Simulation summary

[HSE06@PBE] Cd₄S₂SeTe (Cm, No. 8), +3% uniaxial strain parallel to [010]: calculated direct band gap = 1.360 eV
[r²SCAN] InMg₁₀Tl (C2, No. 5), biaxially strained by -3.6% in the (001) plane, cell otherwise fixed: D(E) averaged from about 0.4 eV below to about 0.4 eV above EF = 0.343 states/eV per atom, mean in-plane stress (negative in compression) = -4.236 GPa
[r²SCAN] BrClCs₂ (C2/m, No. 12): calculated direct band gap = 4.875 eV
[GFN1-xTB (tight binding)] WMo3S6Se2 (Pm), +0.5% uniaxial strain along [010] (remark: doubtful: it relaxed to a cell whose proportions differ from the given one's by over 8%): calculated band gap = 1.1 eV
[PBE] BaIrO₄Sr (I4mm, No. 107), -3% uniaxial strain parallel to [100]: lattice constant c = 13.25 Å, mass density = 7.610 g/cm^3, mean distance to the closest neighbouring atom = 2.184 Å, minimum first-shell distance around Ba = 2.582 Å, longest Ba bond length in the first coordination shell = 2.958 Å, average lateral strain = 1.311 %
[PBE] hexagonal close-packed Sn: volume = 28 Å^3/atom; vs experiment: Sn (I41/amd): volume = 27.06 Å³/atom (298 K, diffraction)
[HSE06@PBE] Al2InGaO6 (R3): calculated direct band gap = 5.032 eV
[SevenNet-0 (machine-learned potential)] Cr₂K₃LiO₈ (P-3m1, No. 164): elastic stiffness coefficient c44 = 8.96 GPa, isotropic Poisson ratio (VRH) = 0.375, aggregate compressional wave velocity VP = 4.037 km/s, vt (polycrystal) = 1.807 km/s, elastic-constant Debye temperature TD = 242.4 K
[MACE-MPA-0 (machine-learned potential)] Li2VF6 (P42/mnm): volume = 11 Å^3/atom
[r²SCAN] HgZnSeTe (R3m), -3% biaxial strain in the (10-10) plane, other dimensions held: strain energy Es = 20.77 meV atom⁻¹, mean in-plane stress (negative in compression) = -3.980 GPa
[vdW-DF] wurtzite MgO, (11-20)-plane biaxial strain: +3%: volume = 13 Å^3/atom; vs experiment: unstrained MgO (Fm-3m): volume = 9.31 Å³/atom (296 K, diffraction)
[MS2] AuCl (Fm-3m, No. 225): volume = 21 Å^3/atom
[PBE] SnSiC2 (I-42d): enthalpy of formation = 0.3 eV/atom
[HSE06@PBE] antifluorite Li2S (Fm-3m), +2% biaxial strain in the (001) plane: calculated direct band gap = 5.174 eV
[PET-MAD-S 1.6 (machine-learned potential)] RbSn2P3O12 (R-3), +0.8% uniaxial strain along [0001]: strain energy Es = 0.373 meV atom⁻¹, longitudinal stress in uniaxial tension (+) or compression (−) = 1.100 GPa
[PET-OMAD-S (machine-learned potential)] BiSb (R3m, No. 160): frequency of the lowest Γ-point optical mode (negative values denote imaginary frequencies) = 81.41 cm-1
[PET-OMat-S (machine-learned potential)] B₄Fe₅Mn₂Ni (Pm, No. 6): modulus of rigidity (Hill average) = 118.0 GPa, Young's modulus E in the Hill approximation = 284.2 GPa, isotropic Poisson ratio (VRH) = 0.204, aggregate compressional wave velocity VP = 6.479 km/s, vt (polycrystal) = 3.949 km/s, elastic-constant Debye temperature TD = 624.8 K
[r²SCAN] Fe5Co2 (Fmmm), +0.8% biaxial strain in the (001) plane: D(E) averaged from about 0.2 eV below to about 0.2 eV above EF = 0.415 states/eV per atom, spin polarization near the Fermi level = -39.82 %, largest local spin magnetic moment μ_spin = 2.692 μB
[PET-OMat-S (machine-learned potential)] AgLaOS (P3m1, No. 156), (0001)-plane biaxial strain: +1.6%: frequency of the lowest Γ-point optical mode (negative values denote imaginary frequencies) = 29.25 cm-1
[PBE] O₆ScTi₂Y (P3m1, No. 156), pressurized to 4.5 GPa: cell parameter a = 3.403 Å, lattice constant c = 11.04 Å, mass density = 4.883 g/cm^3, mean distance to the closest neighbouring atom = 2.100 Å, minimum first-shell distance around Ti = 1.998 Å, longest Ti bond length in the first coordination shell = 2.062 Å
[PBE] O₆Si₂Ti (C2, No. 5): volume = 15 Å^3/atom
[CHGNet 0.3.0 (machine-learned potential)] NaLiMn3O6 (C2) (remark: without LO-TO splitting): ω_max(Γ) = 525 cm-1
[PBE0@PBE] O₄SiZr (F-43m, No. 216), lattice fixed to that of GeSiO₄: calculated band gap = 7.4 eV; vs experiment: unstrained O4SiZr (I41/amd): band gap = 7.1 eV (estimate from synchrotron-excited luminescence spectra)
[PBE+D3(BJ)] SeTeW (R3m, No. 160): volume = 22 Å^3/atom